With RS-DDH, we obtain for CaSr$_3$O$_4$ [Pm-3m] (uniaxial strain ∥ [001]: +1%) a calculated E$_g$ (direct) of 5.613 eV.
With rigid-ion Morse (force field), we obtain for NiO (nickel oxide) [R-3m] (uniaxial strain ∥ [1-100]: -1%) a highest phonon frequency at q = 0 for the cell used in the calculation of 726.5 cm⁻¹, a strain energy per atom of 0.847 meV per atom and a σ$_{uniaxial}$ (tensile > 0) of -2.954 GPa.
With DFT-LDA, we obtain for K2ZnO2 [I4/mmm, #139] a harmonic mean of the directional hole effective masses of 2.013 m0, a Voigt–Reuss–Hill shear modulus of 16.71 GPa, a VRH Young's modulus of 45.09 GPa, a second-order elastic constant C$_{11}$ of 61.03 GPa and a second-order elastic constant C$_{12}$ of 36.19 GPa.
With LAK, we obtain for Ru$_3$Ta$_2$Lu [P4/mmm] a near-Fermi-level density of states (DOS, window half-width ≈ 0.2 eV) of 0.706 states/eV per atom.
With GGA-PBEsol, we obtain for InScY$_2$N$_4$ [Cmmm] (at a pressure of 2 GPa) a min. optical phonon freq. at Γ (imag. as negative) of 91.67 cm⁻¹.
With GGA-PBEsol, we obtain for Ga$_3$CuP$_2$Se$_2$ [P-4m2] a bulk modulus B$_0$ of 78 GPa.
With MACE-MPA-0 (machine-learned potential), we obtain for Cu$_3$TiS$_4$ [P-43m] an average volume per atom of 21 Å³ per atom.
Calculations on HfTi2N2 [Immm] (at 10 GPa) with HISS (remark: without LO-TO splitting) yield an ω$_{max}$(Γ) of 684 cm⁻¹.
Calculations on ZrRuTe [F-43m] with GGA-PBEsol (remark: doubtful) yield an ε$_∞$ (isotropic average) of 17.21 and an orientationally averaged refractive index in the long-wavelength limit of 4.148.
With HSE12s, we obtain for WTiTaSi$_6$ [Fmm2] a near-Fermi-level density of states (DOS, window half-width ≈ 0.2 eV) of 0.201 states/eV per atom.
With vdW-DF3-opt2, we obtain for HgNiBa$_2$ [R3m] (using the Ba$_2$NiZn cell parameters) a calculated band gap E$_g$ of 0.0 eV.
With r2SCAN meta-GGA, we obtain for WMo$_2$H$_3$ [Cmcm] an average volume per atom of 9 Å³ per atom.
Calculations on BiLaBa$_2$O$_6$ [R-3] with MVS yield a calculated E$_g$ (direct) of 3.418 eV. Experiment gives BiLaBa2O6 (C2/m) a band gap of 1.6 eV (optical absorption).
With r²SCAN-L, we obtain for Zn$_4$Ag$_3$Rh [P4/mmm] a near-Fermi-level density of states (DOS, window half-width ≈ 0.2 eV) of 0.264 states/eV per atom.
With PET-OMAD-S (machine-learned potential), we obtain for AgLa2Y [P4/mmm] a min. optical phonon freq. at Γ (imag. as negative) of -39.14 cm⁻¹.
With DFT-LDA, we obtain for AlCuRu$_2$ [P4mm] a near-Fermi-level density of states (DOS, window half-width ≈ 0.2 eV) of 0.587 states/eV per atom and an average Fermi velocity of 2.432 10⁵ m/s.